Computed values

Na2YSbTe4 (space group P2/m) by revPBE0 → calculated smallest direct gap 2.376 eV
TiTa3Nb2C6 (space group P3m1) by DFT (r2SCAN) → resistivity from phonons at 300 K (in the basal plane) 24.15 μΩ cm, resistivity from phonons at 300 K (along c) 24.56 μΩ cm, electron-phonon coupling constant λ 0.832, electrons' mean free path at 300 K 3.748 nm
VTaNb (space group P3m1), on the lattice of TiTaNb by DFT (PBEsol) → resistivity from phonons at 300 K (in the basal plane) 44.44 μΩ cm, resistivity from phonons at 300 K (along c) 38.70 μΩ cm, electron-phonon coupling constant λ 1.312, electrons' mean free path at 300 K 1.558 nm
V5Au (space group Cmmm) by DFT (PBEsol) → lowest optical phonon at the zone centre (negative if imaginary) 115.8 cm⁻¹
HfNi4Ga (space group Cmmm) by DFT (r2SCAN) → volume 12.9 Å³ per atom
Ba3Zr2PbO9 (space group P-3m1), -2.25% biaxial strain in the (0001) plane by DFT (r2SCAN) (remark: without LO-TO splitting) → highest zone-center phonon 808 cm⁻¹
Ti5Rh4Al (space group P4/mmm) by DFT (PBEsol) → volume 14.7 Å³ per atom
Nb3W (space group Fm-3m) by PET-MAD-S 1.6 (machine-learned potential) → bulk modulus 140 GPa
ZnCd4Se5 (space group R3m) by TM (remark: doubtful: it includes the strain energy of another functional's geometry) → formation energy -0.52 eV per atom
KLaO2 (space group R-3m) by DFT (PBEsol) → lattice constant a 3.690 Å, lattice constant c 18.53 Å, density 4.789 g/cm³, mean distance to the nearest neighbour 2.543 Å; vs experiment: a = 3.7, c = 18.71 Å (diffraction), density = 4.72 g/cm³ (α-NaFeO2 type, X-ray density)
Sr2MnSnO6 (space group I4/m), +1.2% biaxial strain in the (001) plane by hybrid DFT (HSE06) → strain normal to the (001) plane -0.820 %
Cd4ZnS4Te (space group I-4m2) by PET-MAD-S 1.6 (machine-learned potential) (remark: without LO-TO splitting) → highest zone-center phonon 286 cm⁻¹
PtTeSe (space group P3m1) by DFT (PBEsol) (remark: doubtful: it relaxed to a cell whose proportions differ from the given one's by over 8%) → volume 21.9 Å³ per atom
Ge3Sn3Se2Te4 (space group C2/m) by hybrid DFT (HSE06) (remark: doubtful) → electron effective mass 0.18 electron masses
Ga5P4Sb (space group I-4m2) by DFT (PBEsol) → hole mass (harmonic mean over directions) 0.171 m_e, shear modulus (Hill average) 46.40 GPa, Young's modulus (Hill average) 115.7 GPa, elastic constant C11 148.5 GPa, elastic constant C12 26.68 GPa
Bi8Pd3Rh (space group C2/m) by PET-MAD-S 1.6 (machine-learned potential) → elastic Debye temperature 98.97 K
La6N4SeS (space group C2/m) by DFT (r2SCAN) (remark: without LO-TO splitting) → highest zone-center phonon 368 cm⁻¹
Cu3VS3Se (space group R3m), +1.5% uniaxial strain along [11-20], other dimensions held by B3LYP → calculated smallest direct gap 2.547 eV, energy relative to the unstrained cell 0.886 meV/atom, uniaxial stress, positive in tension 0.844 GPa
Hf3BC3 (space group P4/mmm) by DFT (r2SCAN) → resistivity from phonons at 300 K (in the basal plane) 22.06 μΩ cm, resistivity from phonons at 300 K (along c) 33.78 μΩ cm, electron-phonon coupling constant λ 0.536, electrons' mean free path at 300 K 10.37 nm
MgTiCu4 (space group Cmmm) by DFT (r2SCAN) → lowest optical phonon at the zone centre (negative if imaginary) 27.83 cm⁻¹
InGaAsSb (space group R3m) by WC (remark: doubtful: it includes the strain energy of another functional's geometry) → formation energy -0.08 eV per atom
MgGeBi2 (space group I-42d) by N12 → formation energy 0.20 eV per atom
Sr2AgMg (space group Amm2) by DFT (r2SCAN) → formation energy -0.14 eV per atom
Ta2VC (space group P6_3/mmc) by SevenNet-0 (machine-learned potential) → volume 14.1 Å³ per atom
perovskite Ti3AlC, +0.75% uniaxial strain along [110] by SCAN → density of states within about 0.2 eV of the Fermi level 0.565 states/eV per atom, energy relative to the unstrained cell 0.767 meV/atom, uniaxial stress, positive in tension 1.689 GPa
V2In (space group I4/mmm) by DFT (PBEsol) (remark: without LO-TO splitting) → highest zone-center phonon 297 cm⁻¹
NaCl-type ScP by BLYP → calculated band gap 0.00 eV; vs experiment: band gap = 1.1 eV (p to d gap)
BaRh2Sb (space group R-3m) by r2SCAN+rVV10 → volume 24.3 Å³ per atom
HgSn (space group Pm-3m) by DFT (LDA) → volume 23.8 Å³ per atom
TiW2Al2 (space group P4/mbm) by hybrid DFT (HSE06) → calculated band gap 0.00 eV
SrNiSi (space group P4/nmm) by hybrid DFT (HSE06) → volume 23.5 Å³ per atom
CdZn4S3Te2 (space group R3m), at 4 GPa by DFT (PBEsol) → volume 22.3 Å³ per atom